hexagonal MoP (molybdenum phosphide) (P-6m2) by PET-OMat-S (machine-learned potential) -> minimum optical phonon frequency ω_min at the Γ point (imaginary modes negative) 371.0 cm-1
tetragonal strontium titanium niobium oxide Sr2TiNbO6 (P4/mmm), -3% biaxial strain in the (001) plane by DFT-PBEsol -> minimum optical phonon frequency ω_min at the Γ point (imaginary modes negative) -155.3 cm-1
orthorhombic Al1 B2 Ga2 N5 (Imm2), -3.6% biaxial strain in the (001) plane by rVV10 -> minimum optical phonon frequency ω_min at the Γ point (imaginary modes negative) 138.8 cm-1
1T-niobium diselenide, -3% biaxial strain in the (0001) plane by GFN1-xTB (tight binding) -> minimum optical phonon frequency ω_min at the Γ point (imaginary modes negative) 116.0 cm-1
matlockite-type BaFBr (P4/nmm), -1.2% uniaxial strain along [110] by DFT-PBEsol -> minimum optical phonon frequency ω_min at the Γ point (imaginary modes negative) 72.88 cm-1, relative permittivity ε_r (electronic contribution, averaged over directions) 3.384, n_∞ (orientational average) 1.840 [observed: unstrained BaFBr (P4/nmm): refractive index = 1.724 (powder, at 589 nm, along c, grain immersion in white light)]
cubic Mg-Sc-Ag-Tl compound MgScAgTl (F-43m) by DFT-PBEsol -> minimum optical phonon frequency ω_min at the Γ point (imaginary modes negative) 88.31 cm-1
orthorhombic B1 N3 Sc2 (Immm) by DFT-PBEsol -> minimum optical phonon frequency ω_min at the Γ point (imaginary modes negative) -559.1 cm-1
K3Sb (P63/mmc), at 3 GPa by vdW-DF-cx -> minimum optical phonon frequency ω_min at the Γ point (imaginary modes negative) 20.61 cm-1
tetragonal Th-Au-Al compound ThAu2Al2 (P4/nmm), -1.5% biaxial strain in the (110) plane by DFT-r2SCAN -> minimum optical phonon frequency ω_min at the Γ point (imaginary modes negative) 52.52 cm-1
cubic scandium aluminum nitride ScAl3N4 (Pm-3m), +2% uniaxial strain along [110] by DFT-PBEsol -> minimum optical phonon frequency ω_min at the Γ point (imaginary modes negative) 232.3 cm-1, relative permittivity ε_r (electronic contribution, averaged over directions) 6.691
monoclinic Lu1 O7 Si2 Y1 (C2) by DFT-PBEsol -> minimum optical phonon frequency ω_min at the Γ point (imaginary modes negative) 99.63 cm-1
matlockite-type BaFI (P4/nmm) by CHGNet 0.3.0 (machine-learned potential) -> minimum optical phonon frequency ω_min at the Γ point (imaginary modes negative) 49.38 cm-1
tetragonal Ta-Pt-Al compound TaPtAl2 (I4/mmm) by PET-OMat-S (machine-learned potential) -> minimum optical phonon frequency ω_min at the Γ point (imaginary modes negative) 56.27 cm-1
orthorhombic TiSi (titanium monosilicide) (Cmmm) by DFT-PBE -> minimum optical phonon frequency ω_min at the Γ point (imaginary modes negative) 123.7 cm-1
rhombohedral copper manganese sulfide CuMnS2 (R-3m) by SevenNet-0 (machine-learned potential) (remark: not the ground state) -> minimum optical phonon frequency ω_min at the Γ point (imaginary modes negative) 30.95 cm-1
monoclinic tantalum carbide Ta6C5 (C2/m) by PET-OMat-S (machine-learned potential) -> minimum optical phonon frequency ω_min at the Γ point (imaginary modes negative) 125.5 cm-1
h-scandium nitride (P63/mmc) by DFT-PBEsol -> minimum optical phonon frequency ω_min at the Γ point (imaginary modes negative) 246.0 cm-1
HfPtSi (F-43m) by DFT-PBE -> minimum optical phonon frequency ω_min at the Γ point (imaginary modes negative) 177.8 cm-1, relative permittivity ε_r (electronic contribution, averaged over directions) 15.57, n_∞ (orientational average) 3.946, birefringence Δn (n_e − n_o) 0.000
hexagonal V-Ga compound VGa2 (P6422) by MACE-MPA-0 (machine-learned potential) -> minimum optical phonon frequency ω_min at the Γ point (imaginary modes negative) 60.62 cm-1
monoclinic ZnSnO3 (zinc metastannate) (P2/c), -3% biaxial strain in the (001) plane by DFT-PBE -> minimum optical phonon frequency ω_min at the Γ point (imaginary modes negative) 51.84 cm-1
hexagonal indium nitride, +1.5% biaxial strain in the (0001) plane by DFT-PBE -> minimum optical phonon frequency ω_min at the Γ point (imaginary modes negative) 86.73 cm-1
rhombohedral Ag-Cu-Al compound AgCuAl3 (R3m) by EAM (force field) -> minimum optical phonon frequency ω_min at the Γ point (imaginary modes negative) 64.34 cm-1
antiperovskite La3InO by MACE-MPA-0 (machine-learned potential) -> minimum optical phonon frequency ω_min at the Γ point (imaginary modes negative) 64.56 cm-1
cubic magnesium gallium arsenide Mg3GaAs (Pm-3m) by PET-MAD-S 1.6 (machine-learned potential) -> minimum optical phonon frequency ω_min at the Γ point (imaginary modes negative) -119.1 cm-1
rock-salt zirconium nitride, +2.4% biaxial strain in the (001) plane, other dimensions held by PET-OMAD-S (machine-learned potential) -> minimum optical phonon frequency ω_min at the Γ point (imaginary modes negative) 437.8 cm-1
ilmenite-type LiNbO3 (R-3), at 8 GPa by DFT-PBEsol -> minimum optical phonon frequency ω_min at the Γ point (imaginary modes negative) 176.2 cm-1
Ga3AlN4 (P-43m), +1.6% biaxial strain in the (001) plane, other dimensions held by PET-MAD-S 1.6+D3(BJ) (machine-learned potential) -> minimum optical phonon frequency ω_min at the Γ point (imaginary modes negative) 196.3 cm-1
CuCo2S4 (Fd-3m), at 5 GPa by DFT-PBEsol -> minimum optical phonon frequency ω_min at the Γ point (imaginary modes negative) 139.8 cm-1
rhombohedral As2 Pb1 Si1 (R3m) by rev-vdW-DF2 -> minimum optical phonon frequency ω_min at the Γ point (imaginary modes negative) 38.67 cm-1
monoclinic C3 O8 Sn1 (C2/m) by DFT (LDA) -> minimum optical phonon frequency ω_min at the Γ point (imaginary modes negative) -840.3 cm-1
hexagonal Tl (thallium) (P63/mmc), +1% biaxial strain in the (0001) plane, other dimensions held by DFT-PBEsol (remark: doubtful: the k-mesh, or the interpolation on it, may be too coarse) -> minimum optical phonon frequency ω_min at the Γ point (imaginary modes negative) 31.50 cm-1
2H-tungsten diselenide, -1.6% uniaxial strain along [1-100] by PBE+D3(BJ) -> minimum optical phonon frequency ω_min at the Γ point (imaginary modes negative) 26.71 cm-1